{"compound": "(131) TmNiGe₃ surface", "space_group": "Cmmm, no. 65", "system": "treated as non-magnetic", "method": "r²SCAN", "work function [eV]": 4.13}
{"compound": "SrIr2", "space_group": "Fd-3m", "system": "(111) surface", "method": "r²SCAN", "work function [eV]": 2.41}
{"compound": "(001) CsRhGe surface", "space_group": "P4/nmm, no. 129", "method": "GGA-PBE", "work function [eV]": 1.64}
{"compound": "(001) LaZrAs surface", "space_group": "P4/nmm, no. 129", "method": "GGA-PBE", "work function [eV]": 2.43}
{"compound": "(211) Th₂Zn surface", "space_group": "I4/mcm, no. 140", "method": "GGA-PBE", "work function [eV]": 3.49}
{"compound": "(001) CsSrPd₃Sb₃ surface", "space_group": "C2/m, no. 12", "method": "r2SCAN+rVV10", "work function [eV]": 1.64}
{"compound": "(001) LaRuSn surface", "space_group": "P4/nmm, no. 129", "method": "r²SCAN", "work function [eV]": 2.43}
{"compound": "(101) BiTh₂N₂ surface", "space_group": "I4/mmm, no. 139", "method": "GGA-PBE", "work function [eV]": 3.80}
{"compound": "(211) Ba₂PtAu surface", "space_group": "Fm-3m, no. 225", "method": "r²SCAN", "work function [eV]": 2.18}
{"compound": "(0001) Ni₂Ga₃ surface", "space_group": "P-3m1, no. 164", "system": "treated as non-magnetic", "method": "r²SCAN", "work function [eV]": 4.63}
{"compound": "(11-2) SrAuN surface", "space_group": "C2/m, no. 12", "method": "r2SCAN+rVV10", "work function [eV]": 3.20}
{"compound": "La2Ac", "space_group": "P6/mmm", "system": "(21-30) surface", "method": "GGA-PBE", "work function [eV]": 3.02}
{"compound": "(210) B2 TiZn surface", "space_group": "Pm-3m, no. 221", "method": "r2SCAN+rVV10", "work function [eV]": 4.16}
{"compound": "(110) ZrPt₂Zn surface", "space_group": "Fm-3m, no. 225", "method": "r²SCAN", "work function [eV]": 4.25}
{"compound": "Hf2Bi", "space_group": "I4/mmm", "system": "(001) surface", "method": "r2SCAN+rVV10", "work function [eV]": 3.46}
{"compound": "hcp Y", "space_group": "P63/mmc", "system": "(10-10) surface", "expt.": "Y (P63/mmc): work function = 3.1 eV (photoelectric measurement)", "method": "GGA-PBE", "work function [eV]": 3.29}
{"compound": "(0001) CsPtSb surface", "space_group": "P6₃/mmc, no. 194", "method": "GGA-PBE", "work function [eV]": 1.51}
{"compound": "(310) Ca₂DySi₃ surface", "space_group": "Pnma, no. 62", "method": "r²SCAN", "work function [eV]": 3.34}
{"compound": "(100) La₂Ir surface", "space_group": "I4/mcm, no. 140", "method": "GGA-PBE", "work function [eV]": 2.43}
{"compound": "(021) HfTa surface", "space_group": "Cmme, no. 67", "method": "r2SCAN+rVV10", "work function [eV]": 3.94}
{"compound": "(001) marcasite-type ruthenium diantimonide surface", "method": "GGA-PBE", "work function [eV]": 4.31}
{"compound": "(0001) Sc₂Hf₉N₁₂ surface", "space_group": "R-3m, no. 166", "method": "r²SCAN", "work function [eV]": 6.73}
{"compound": "(103) LaRh₂Ge₂ surface", "space_group": "I4/mmm, no. 139", "method": "r²SCAN", "work function [eV]": 3.92}
{"compound": "(001) Ba₃LaBi₂ surface", "space_group": "Immm, no. 71", "method": "GGA-PBE", "work function [eV]": 1.77}
{"compound": "(110) Ba₂Pd₂In surface", "space_group": "C2/c, no. 15", "method": "r²SCAN", "work function [eV]": 1.96}
{"compound": "(110) ZrGa₂Al surface", "space_group": "I-4m2, no. 119", "method": "r²SCAN", "work function [eV]": 4.14}
{"compound": "YPd2In", "space_group": "Fm-3m", "system": "(111) surface", "method": "GGA-PBE", "work function [eV]": 4.20}
{"compound": "(210) LaRhSi surface", "space_group": "P2₁3, no. 198", "method": "r2SCAN+rVV10", "work function [eV]": 3.62}
{"compound": "HfPt2", "space_group": "Pnma", "system": "(101) surface", "method": "r²SCAN", "work function [eV]": 4.49}
{"compound": "(100) Au₂Pb surface", "space_group": "Fd-3m, no. 227", "method": "r²SCAN", "work function [eV]": 4.02}
{"compound": "(001) Ag₁₀CdSb surface", "space_group": "C2/m, no. 12", "method": "r²SCAN", "work function [eV]": 4.27}
{"compound": "OsSb2", "space_group": "Pnnm", "system": "(101) surface", "method": "r2SCAN+rVV10", "work function [eV]": 4.84}